DFT results

Formula  Symmetry  System  measured  Theory  Remark  Total magnetic moment per atom [μB per atom]
Pd2Ni3  C2/m, #12  (100) slab, 3.7 Å thick film  -  PBEsol  -  0.65
MnSe  -  (001) thin film, thickness ≈ 10 Å, Zn substituted for the outermost Mn  -  LDA  -  1.01
Ni4MnAl3  Im-3m, #229  -  -  PBE  not the ground state  0.49
tetragonal Fe2B  I4/mcm  (101) surface, 4.8 Å film  -  PBEsol  -  1.40
wolframite-type MnMoO4  P2/c, #13  (001) slab, 7.5 Å thick film  -  PBE  not the ground state  0.83
VSn4S10  C2/m, #12  -  -  r2SCAN  -  0.07
L12 Pt3Mn  Pm-3m  (111) surface, 4.5 Å film  -  PBE  -  1.14
CsCl-type CoSi  Pm-3m, #221  -  -  PBE  doubtful  0.31
MoPt  -  (100) thin film, film thickness ca. 9 Å, {0001} surface in the underlying hexagonal setting, Ni substitution at the outermost Mo positions  -  PBEsol  -  0.00
CoPdGe  P4/nmm, #129  (100) slab, 8.9 Å thick film  -  r2SCAN  -  0.33
L11 NiCu  R-3m, #166  -  -  BLYP  -  0.00
dhcp Co  -  (10-10) slab, 8.6 Å thick film  -  RPBE  -  1.72
CoS2  Pa-3, #205  -  saturation moment per atom 0.3 μB (cubic pyrite)  PBE  -  0.30
ScFeCl6  R3, #146  two-dimensional crystal, 1-layer slab  -  HSEsol  -  0.62
Mn2RuPtP2  Pmn21  -  -  PBEsol  -  1.01
L10 CoNi  P4/mmm, #123  (110) slab, 5.1 Å thick film  -  PBEsol  -  1.25
VMoCo4  C2/m, #12  -  -  WC  -  0.44
MnNbAs2  -  (10-10) thin film, ca. 9 Å thick  -  PBE  -  0.88
MnFePtCo  P4mm, #99  (110) slab, 6.1 Å thick film  -  r2SCAN  -  2.33
TiAl2GaO6  R3, #146  -  -  WC  -  0.10
NbTaTi2O8  C2/m  -  -  LDA  -  0.00
Fe2PtPd  Pmmm, #47  (110) slab, 4.3 Å thick film  -  LDA  -  1.70
Co2Ni2GeSi3  Amm2, #38  -  -  AM05  -  0.04
corundum V2O3  R-3c  -  -  PBEsol  -  0.44
B2 FeCo  -  -  saturation moment per atom 2.35 μB (CsCl type (B2), atomically ordered)  PBEsol  -  2.25
VCr2Se2Te4  C2/m  sheet, 2 layers  -  rVV10  -  0.63
MnNi2Cl6  C2/m, #12  two-dimensional crystal, 1-layer slab  -  rev-vdW-DF2  -  1.00
B1 CrN  -  -  -  revPBE  not the ground state  1.10
Ag  -  (0001) thin film, thickness ≈ 14 Å, Ti substituted for the outermost Ag  -  WC  -  0.30
Co3Pd  Pmmm, #47  (110) slab, 4.1 Å thick film  -  PBE  -  1.46
NiAs-type CrSb  -  (10-10) slab, 13.9 Å thick film  -  PBE  doubtful: a reported test of magnetic order or of stability may not show what is said of it  1.43
C1b MnPtSb  -  (110) slab, 11.0 Å thick film  -  PBEsol  -  1.37